Mg1 O10 P2 Ti2 in P2$_{1}$/c, #14 was studied in GW (G0W0 from r²SCAN), where its theoretical E$_{g}$ equals 6.02 eV. As measured, it has a band gap of 3.37 eV (powder, diffuse reflectance).